[RPBE] Co2Ir [P63/mmc], (0001) surface, slab: large: H adsorption energy (RPBE) = -0.423 eV
[r²SCAN] Nb₂Co₃Ge [P6₃/mmc]: elongation of the crystal's equilibrium form = 1, flatness of the equilibrium crystal shape = 1.06, Wulff-averaged surface energy = 2.41 J/m^2, formation energy of a 5 nm nanoparticle = 0.007 eV atom⁻¹, ECS sphericity = 0.98
[r²SCAN] Ca₈Y(411) slab [I4/mmm]: electron work function = 2.89 eV
[r²SCAN] tetragonal rutile SnO₂: cell volume per atom = 12.1 A^3/atom; vs measured: volume = 11.91 Å³/atom (diffraction)
[r2SCAN+rVV10] Y2MgSe4 [Fd-3m], (100) surface: E_surf = 0.66 J/m^2
[r2SCAN+rVV10] luzonite-type In₀.₂₅Ga₀.₇₅As: K_0 = 70 GPa
[r2SCAN+rVV10] La2Ni2Zn [Immm]: rigidity modulus = 21 GPa, E = 58 GPa
[r2SCAN+rVV10] NiAs-type VP, nonmagnetic calculation: enthalpy of formation = -0.91 eV atom⁻¹; vs measured: VP (P63/mmc): formation enthalpy = -255.2 kJ/mol, or -1.322 eV/atom (298 K)
[HSE] fluorite-type RaF₂: enthalpy of formation = -3.92 eV atom⁻¹
[HSE] Cs2MnS2 [Ibam]: computed lowest direct bandgap = 3.75 eV
[r²SCAN] RaSc2O4 [Pnma]: rigidity modulus = 71 GPa, E = 181 GPa
[r2SCAN+rVV10] Sc₅Sb₄Se [I4/m]: cell volume per atom = 24.1 A^3/atom
[r²SCAN] Pt₃Sn₂ [Cmcm]: D_calc = 14.44 g/cm³, formation energy ΔE_cp relative to the most competing phases = 24 meV/atom, cohesive energy per atom = 5.18 eV atom⁻¹, density of states at the Fermi energy = 0.36 per eV per atom
[r2SCAN, of the electrons alone, at long wavelengths] SrAl2O4 [P21]: RI = 1.659, optical anisotropy Δn = 0.010; vs measured: refractive index = 1.649 (at 589 nm, least principal value)
[r2SCAN+rVV10] ordered Sn₀.₇₅Si₀.₂₅(110) slab [P4̄m2]: E_surf = 0.87 J/m^2
[r2SCAN+rVV10] CuAuTe₄ [P2/c]: magnetic moment per atom = 0.00 μ_B/atom
[r²SCAN] Rh₃Si₇ [Im3̄m]: D_calc = 5.78 g/cm³, formation energy ΔE_cp relative to the most competing phases = 112 meV/atom, cohesive energy per atom = 5.30 eV atom⁻¹, density of states at the Fermi energy = 0.02 per eV per atom
[r²SCAN] Sr₃ZnO [Pm3̄m]: D_calc = 4.16 g/cm³, formation energy ΔE_cp relative to the most competing phases = 75 meV/atom, cohesive energy per atom = 3.14 eV atom⁻¹, density of states at the Fermi energy = 0.74 per eV per atom
[r2SCAN+rVV10] Sc₄As₂O(211) slab [I4/mmm]: electron work function = 3.31 eV
[r²SCAN] CoIr₄(121) slab [I4/m]: adsorption energy E_ads of H at the r2SCAN level = -0.59 eV
[r2SCANh] Zn₁₂HfGe₅O₂₄ [P1]: magnetic moment per atom = 0.00 μ_B/atom
[r2SCAN+rVV10] CsHg(NO₃)Cl₂ [P6₃/mmc]: magnetic moment per atom = 0.00 μ_B/atom
[r2SCAN+rVV10] CuAuGa2Te2Se2 [C2]: magnetic moment per atom = 0.00 μ_B/atom
[r²SCAN] Ba₃SrNb₂O₉ [P6₃/mmc]: D_calc = 5.53 g/cm³, formation energy ΔE_cp relative to the most competing phases = 13 meV/atom, cohesive energy per atom = 6.26 eV atom⁻¹